Calculated properties

1. trigonal SnAs2CSe5 in No. 156: LDA (remark: doubtful: it includes the strain energy of another functional's geometry) formation energy 0.39 eV per atom
2. Ge2Ga2Te5 in R3m: r2SCAN+rVV10 (remark: doubtful: it includes the strain energy of another functional's geometry) formation energy -0.15 eV per atom
3. Heusler SnMgNi2: PBEsol formation energy -0.29 eV per atom
4. trigonal MoW3S2Se6 in No. 156: PBE (remark: doubtful: it includes the strain energy of another functional's geometry) formation energy -0.63 eV per atom
5. monoclinic ordered GaSe0.5S0.5 in No. 8: PBE+D3(BJ) formation energy -0.64 eV per atom
6. tetragonal Ga3P2As in No. 119: LDA formation energy -0.39 eV per atom
7. trigonal Al3Ga2ScN6 in No. 156: PBEsol formation energy -1.19 eV per atom
8. tetragonal InPdLaO4 in No. 107: PBE formation energy -1.69 eV per atom
9. LaRh2Ge2 in I4/mmm: PBEsol formation energy -0.94 eV per atom
10. monoclinic ordered Sn0.75Ge0.25O in No. 8: PBEsol (remark: doubtful: it includes the strain energy of another functional's geometry) formation energy -1.16 eV per atom
11. NdB6 in Pm-3m: PET-OMat-S (machine-learned potential) (remark: not the ground state) formation energy -0.47 eV per atom; vs measured: formation enthalpy = -327 kJ/mol, or -0.484 eV per atom (at 298 K)
12. rhombohedral ZnMnSe2 in No. 160: PBE (remark: not the ground state) formation energy -0.54 eV per atom
13. cubic NbFeCaBaO6 in No. 216: r2SCAN (remark: doubtful: it includes the strain energy of another functional's geometry) formation energy -2.76 eV per atom
14. tetragonal CdRb2F2Cl2 in No. 123: r2SCAN (remark: doubtful: it includes the strain energy of another functional's geometry) formation energy -2.33 eV per atom
15. tetragonal Ni5PtFeMn in No. 123: PBEsol formation energy -0.15 eV per atom
16. trigonal ordered MoS1.5Se0.5 in No. 156: PET-OMat-S (machine-learned potential) (remark: doubtful: it includes the strain energy of another functional's geometry) formation energy -0.81 eV per atom
17. WMoSe2Te2 in P-6m2: PET-OMat-S+D3(BJ) (machine-learned potential) formation energy -0.36 eV per atom
18. cubic Sr4SiIBr3 in No. 215: LDA formation energy -1.45 eV per atom
19. Pt3Mg3Ga2 in Pmm2: SevenNet-l3i5 (machine-learned potential) formation energy -0.60 eV per atom
20. orthorhombic Sn2Cu3Ni3 in No. 25: optB88-vdW formation energy 0.00 eV per atom
21. rhombohedral ordered Ge0.5Si2.5N4 in No. 166: WC (remark: doubtful: it includes the strain energy of another functional's geometry) formation energy -0.88 eV per atom
22. monoclinic Mn3ScLi4O8 in No. 12: PBE+U formation energy -2.43 eV per atom
23. orthorhombic Pt4YLaSi4 in No. 65: PBEsol formation energy -1.08 eV per atom
24. monoclinic SnGeBi4S8 in No. 12: LDA (remark: doubtful: it includes the strain energy of another functional's geometry) formation energy -0.40 eV per atom